Calculated properties

Calculations on Co3PtGeSi3 [R3] with PBE yield a cell length a of 6.463 angstrom and a length of lattice vector c of 8.094 angstrom.

With PBEsol, we obtain for MgS3Zn2 [P3m1] a cell length a of 3.850 angstrom and a length of lattice vector c of 9.479 angstrom.

With r2SCAN, we obtain for C4HfMoSi2 [P3m1] a cell length a of 3.224 angstrom and a length of lattice vector c of 10.96 angstrom.

Calculations on a Se-on-P substitution (site 1 of 2) in niobium phosphide [Imm2] (+0.75% biaxial strain in the (100) plane, 1/18 doping) with PBEsol yield a cell length a of 3.305 angstrom, a b-axis lattice constant of 3.344 angstrom, a length of lattice vector c of 11.37 angstrom, a mean dopant–neighbour distance over the 6 closest atoms of 2.574 angstrom and a lattice volume change on a per-atom basis of 0.162 %.

Calculations on chalcopyrite lithium indium diselenide [I-42d] with PBEsol yield a cell length a of 5.964 angstrom, a length of lattice vector c of 11.66 angstrom, a volumetric mass density of 4.480 g cm⁻³, a mean nearest-neighbor separation of 2.551 angstrom and an avg. distance from In to its 4 NNs of 2.589 angstrom. In experiments on LiInSe2 (I-42d), a = 5.807, c = 11.81 Å (powder). In experiments on LiInSe2 (orthorhombic, Pna21), the density is 4.47 g/cm³.

Calculations on Zn substituting for Al in In3AlN4 [P3m1] (1 in 4) with PBE yield a cell length a of 3.478 angstrom, a length of lattice vector c of 11.32 angstrom, a mean dopant–neighbour distance over the 4 closest atoms of 2.155 angstrom and a lattice volume change on a per-atom basis of 0.859 %.

With LDA, we obtain for Al substituting for Si (site 1 of 2) in NiSi3P4 [I-42m] (1 in 12) a cell length a of 5.149 angstrom, a length of lattice vector c of 10.37 angstrom, a mean dopant–neighbour distance over the 4 closest atoms of 2.332 angstrom and a lattice volume change on a per-atom basis of 0.891 %.

With LDA, we obtain for indium antimonide-I a cell length a of 6.443 angstrom. In the lab, it shows a = 6.479 Å (sphalerite, 298 K).

With r2SCAN, we obtain for a Cd-on-Al substitution (site 1 of 4) in Al4As5Ga [Cm] (12.5% Cd substitution) a cell length a of 13.43 angstrom, a b-axis lattice constant of 3.991 angstrom, a length of lattice vector c of 9.956 angstrom, a mean dopant–neighbour distance over the 4 closest atoms of 2.622 angstrom and a lattice volume change on a per-atom basis of 1.946 %.

Calculations on S5Se3TiZr3 [P3m1] with rVV10 yield a cell length a of 3.693 angstrom and a length of lattice vector c of 23.73 angstrom.

With PBEsol, we obtain for MgTe2Zn [P3m1] (-0.8% biaxial strain in the (0001) plane) a cell length a of 4.365 angstrom and a length of lattice vector c of 7.342 angstrom.

With PBEsol, we obtain for a Zn-on-Ga substitution (site 3 of 4) in Ga4InSb5 [Cm] (1 of 12 replaced) a cell length a of 7.578 angstrom, a b-axis lattice constant of 4.379 angstrom, a length of lattice vector c of 18.02 angstrom, a mean dopant–neighbour distance over the 4 closest atoms of 2.617 angstrom and a lattice volume change on a per-atom basis of -0.901 %.

Calculations on CGeSn2 [Pmn21] with PBEsol yield a cell length a of 3.888 angstrom, a b-axis lattice constant of 7.987 angstrom and a length of lattice vector c of 5.510 angstrom.

Calculations on an Ag-on-Ru substitution in BCd2LaRu2 [P4/mmm] (1 of 8 replaced) with PBEsol yield a cell length a of 4.263 angstrom, a length of lattice vector c of 5.980 angstrom, a mean dopant–neighbour distance over the 2 closest atoms of 2.243 angstrom and a lattice volume change on a per-atom basis of 1.088 %.

With LDA, we obtain for layered Li2MnO3 a cell length a of 4.833 angstrom, a b-axis lattice constant of 8.356 angstrom and a length of lattice vector c of 4.905 angstrom. In experiments on it, a = 4.938, b = 8.542, c = 5.032 Å (synchrotron powder XRD, on the paper's own axes).

With PBE, we obtain for CdHgSSe [R3m] a cell length a of 4.318 angstrom and a length of lattice vector c of 21.11 angstrom.

Calculations on Si substituting for Al in alpha-Al2O3 [R-3c] (1 in 16) with PBE yield a cell length a of 4.822 angstrom, a length of lattice vector c of 13.24 angstrom, a mean dopant–neighbour distance over the 6 closest atoms of 2.048 angstrom and a lattice volume change on a per-atom basis of 1.380 %.

Calculations on Al2GaN6Sc3 [R3] with r2SCAN yield a cell length a of 5.780 angstrom and a length of lattice vector c of 15.58 angstrom.

With PBE, we obtain for NbO5Ta [Pmn21] a cell length a of 3.858 angstrom, a b-axis lattice constant of 3.951 angstrom and a length of lattice vector c of 13.06 angstrom.

With r2SCAN+D3(BJ), we obtain for a P-on-Se substitution (next to 1 Pt and 2 Sn) in PtS2Se2Sn [Pm] (1 of 8 replaced) a cell length a of 5.412 angstrom, a b-axis lattice constant of 3.710 angstrom, a length of lattice vector c of 6.402 angstrom, a mean dopant–neighbour distance over the 3 closest atoms of 2.499 angstrom and a lattice volume change on a per-atom basis of -3.572 %.

With PBE, we obtain for titanium monosilicide [Cmmm] a cell length a of 3.642 angstrom, a b-axis lattice constant of 4.227 angstrom, a length of lattice vector c of 3.802 angstrom, a volumetric mass density of 4.309 g cm⁻³, a mean nearest-neighbor separation of 2.632 angstrom and a shortest interatomic distance of 2.632 angstrom. Experimentally, TiSi (orthorhombic, Pnma) has a density of 4.34 g/cm³ (printed as specific gravity).

Calculations on a Cd-on-Au substitution in AuPd [R-3m] (biaxial ε∥ = +0.8% in (0001) ({111} in cubic indices), 1/16 substitution) with PBEsol yield a cell length a of 2.840 angstrom, a length of lattice vector c of 13.59 angstrom, a mean dopant–neighbour distance over the 12 closest atoms of 2.824 angstrom and a lattice volume change on a per-atom basis of -0.084 %.

With PBEsol, we obtain for HfTiSi4 [F222] a cell length a of 4.895 angstrom, a b-axis lattice constant of 8.381 angstrom, a length of lattice vector c of 8.689 angstrom, a volumetric mass density of 6.311 g cm⁻³, a mean nearest-neighbor separation of 2.575 angstrom and a shortest interatomic distance of 2.560 angstrom.

With PBE, we obtain for LiNaSe [F-43m] a cell length a of 6.493 angstrom, a volumetric mass density of 2.643 g cm⁻³, a mean nearest-neighbor separation of 2.811 angstrom and a shortest interatomic distance of 2.811 angstrom.

With rev-vdW-DF2, we obtain for an In-on-Sn substitution (next to 1 S and 5 Se) in SSe3Sn2 [P21/m] (12.5% In substitution) a cell length a of 6.683 angstrom, a b-axis lattice constant of 3.835 angstrom, a length of lattice vector c of 11.69 angstrom, a mean dopant–neighbour distance over the 6 closest atoms of 2.740 angstrom and a lattice volume change on a per-atom basis of -2.062 %.

Calculations on a vanadium-on-Te substitution in CsLiO4Te [I-4] (1 of 4 replaced) with PBE yield a cell length a of 6.020 angstrom, a length of lattice vector c of 8.182 angstrom, a mean dopant–neighbour distance over the 4 closest atoms of 1.725 angstrom and a lattice volume change on a per-atom basis of -0.796 %.

With PBEsol, we obtain for an In-on-Sn substitution (next to 1 Au and 5 Cu) in AuCu3Sn4 [Cmce] (12.5% In substitution) a cell length a of 8.306 angstrom, a b-axis lattice constant of 14.51 angstrom, a length of lattice vector c of 5.133 angstrom, a mean dopant–neighbour distance over the 6 closest atoms of 2.742 angstrom and a lattice volume change on a per-atom basis of -0.661 %.

Calculations on CuAlO2 [Pna21] with PBEsol yield a cell length a of 5.210 angstrom, a b-axis lattice constant of 6.326 angstrom, a length of lattice vector c of 5.296 angstrom, a volumetric mass density of 4.662 g cm⁻³, a mean nearest-neighbor separation of 1.821 angstrom and a shortest interatomic distance of 1.770 angstrom. In the lab, CuAlO2 (rhombohedral, R-3m) shows a density of 5.104 g/cm³ (X-ray).

Calculations on a C-on-N substitution (next to 4 Si) in GeN8Si5 [R-3m] (6.25% C substitution) with PBE yield a cell length a of 5.577 angstrom, a length of lattice vector c of 13.86 angstrom, a mean dopant–neighbour distance over the 4 closest atoms of 1.944 angstrom and a lattice volume change on a per-atom basis of 1.063 %.

With r2SCAN, we obtain for a Sn-on-In substitution (next to 4 Sb) in In3PSb2 [P3m1] (1 of 12 replaced) a cell length a of 4.503 angstrom, a length of lattice vector c of 11.03 angstrom, a mean dopant–neighbour distance over the 4 closest atoms of 2.843 angstrom and a lattice volume change on a per-atom basis of 1.077 %.

Calculations on a Sn-on-Sb substitution (next to 2 Al and 2 Ga) in Al2GaIn2Sb5 [Imm2] (10% Sn substitution) with r2SCAN yield a cell length a of 4.451 angstrom, a b-axis lattice constant of 22.38 angstrom, a length of lattice vector c of 6.334 angstrom, a mean dopant–neighbour distance over the 4 closest atoms of 2.660 angstrom and a lattice volume change on a per-atom basis of 0.011 %.

Calculations on a Te-on-I substitution (site 1 of 2) in I3P3Sc8 [P-1] (1 of 6 replaced) with PBE yield a cell length a of 3.780 angstrom, a b-axis lattice constant of 7.027 angstrom, a length of lattice vector c of 12.88 angstrom, a mean dopant–neighbour distance over the 6 closest atoms of 2.825 angstrom and a lattice volume change on a per-atom basis of -0.094 %.